Calculated properties

| crystal | space group | case | experiment | method | remark | result |
|---|---|---|---|---|---|---|
| VNbO₄(110) surface | #109 | 4.7 Å film | - | GGA-PBEsol | - | highest spin moment of any atom 1.289 μB |
| CuAl | - | (110) thin film, about 10 Å thick, with Sn for the outermost Al | - | GGA-PBEsol | - | work function 3.99 eV |
| TaWC | #156 | silicon on the carbon site, 1 in 9 | - | r²SCAN | - | cell parameter a 3.125 angstrom; cell length c 4.784 angstrom; average of the 6 shortest interatomic distances from the doping site 2.350 angstrom; atomic volume change ΔΩ/Ω_0 3.123 % |
| rutile GeO2 | P42/mnm | (100) surface, 11.0 Å film | - | LDA | - | mean nearest-neighbour distance 1.853 angstrom; slab thickness between the outermost nuclei 10.74 angstrom; shortest interatomic distance 1.817 angstrom |
| BiSbTe₃ | #160 | two-dimensional crystal, 3 layers | - | PBE+D3(BJ) | doubtful | electron affinity (EA) 4.33 eV |
| MgSn2PbO4 | I4mm | - | - | GW (G₀W₀@PBE) | - | computed energy gap 2.24 eV |
| PdNi2 | C2/c | (001) surface, 10.5 Å film | - | PET-OMat-S (machine-learned potential) | - | specific surface energy 1.65 J/m² |
| LaSi2TaO8 | I-4m2 | (100) surface, 6.9 Å film | - | PW91 | - | electron affinity (EA) 4.04 eV |
| AlB2-type TaB₂ | #191 | neutral boron vacancy defect, 24-atom cell, Ta-rich | - | GGA-PBEsol | - | formation energy E_f -1.19 eV |
| Cd3SSeTe | Cm | (010) surface, 4.4 Å film | - | GGA-PBE | - | VBM depth below vacuum 5.72 eV |
| Ni₃AgCu₂Sn₂ | #65 | zinc on the copper site (next to 8 Ni and 4 Sn), 25% Zn | - | PW91 | - | average DOS within approximately ±0.4 eV of the Fermi level 0.443 states/eV per atom |
| Pd3Cu | I4/mmm | neutral Pd vacancy (site 2 of 2), 32-atom cell | - | r²SCAN | doubtful | average DOS within approximately ±0.4 eV of the Fermi level 0.943 states/eV per atom |
| Cu5Zn | P-3m1 | (10-10) surface, 6.6 Å film | - | GGA-PBEsol | doubtful | average DOS within approximately ±0.2 eV of the Fermi level 0.348 states/eV per atom |
| Ti₂NbTa₂C₅ | #12 | boron on the carbon site (next to 1 Nb, 2 Ta and 3 Ti), 6.67% B | - | GGA-PBE | - | average DOS within approximately ±0.4 eV of the Fermi level 0.311 states/eV per atom |
| SiGe₅N₈ | #9 | neutral germanium vacancy defect (site 5 of 5), 28-atom cell, from the pure elements | - | GGA-PBE | doubtful: it includes the strain energy of another functional's geometry | formation energy E_f 8.01 eV |
| TaNb₇N₈ | #25 | vanadium on the niobium site (site 5 of 7), 14.3% V | - | r²SCAN | - | average DOS within approximately ±0.4 eV of the Fermi level 0.200 states/eV per atom |
| Ga₂NAs(110) surface | #12 | 10.2 Å film | - | GGA-PBE | doubtful: it includes the strain energy of another functional's geometry | specific surface energy 0.76 J/m² |
| GaSbP₆(112̄0) surface | #160 | 10.9 Å film | - | GGA-PBEsol | - | mean nearest-neighbour distance 2.292 angstrom; slab thickness between the outermost nuclei 10.28 angstrom; shortest interatomic distance 2.190 angstrom |
| Ge3N4 | I-43d | - | Ge3N4 (Fd-3m): shear modulus 188 GPa (laser ultrasonics) | MACE-MPA-0 (machine-learned potential) | - | VRH shear modulus G 90.08 GPa; polycrystalline Young's modulus (Hill) 231.7 GPa; elastic stiffness constant C11 253.1 GPa; elastic stiffness constant C12 143.9 GPa; elastic stiffness constant C44 126.0 GPa; ν (Hill average) 0.286 |
| Cd₂SeTe | #115 | neutral selenium interstitial, under +2% of biaxial strain in the (001) plane, 32-atom cell, from the pure elements | - | LDA | - | formation energy E_f 0.80 eV |
| TiZrC₂(110) surface | #123 | 15.9 Å film | - | PET-OMAD-S (machine-learned potential) | - | specific surface energy 1.68 J/m² |
| LiCuZr₄S₈ | #119 | neutral copper antisite on the sulfur site (next to 1 Li and 3 Zr), 28-atom cell, from the pure elements | - | RPBE | doubtful: it includes the strain energy of another functional's geometry | formation energy E_f 4.10 eV |
| Sc4AlN5 | C2/m | neutral Sc vacancy (site 1 of 2), 30-atom cell | - | GGA-PBEsol | doubtful | cell spin magnetic moment 0.407 μB; highest spin moment of any atom 0.061 μB |
| In₂TeSe | #31 | - | - | r²SCAN+D3(BJ) | - | cell parameter a 4.182 angstrom; b lattice parameter 17.49 angstrom; cell length c 7.191 angstrom |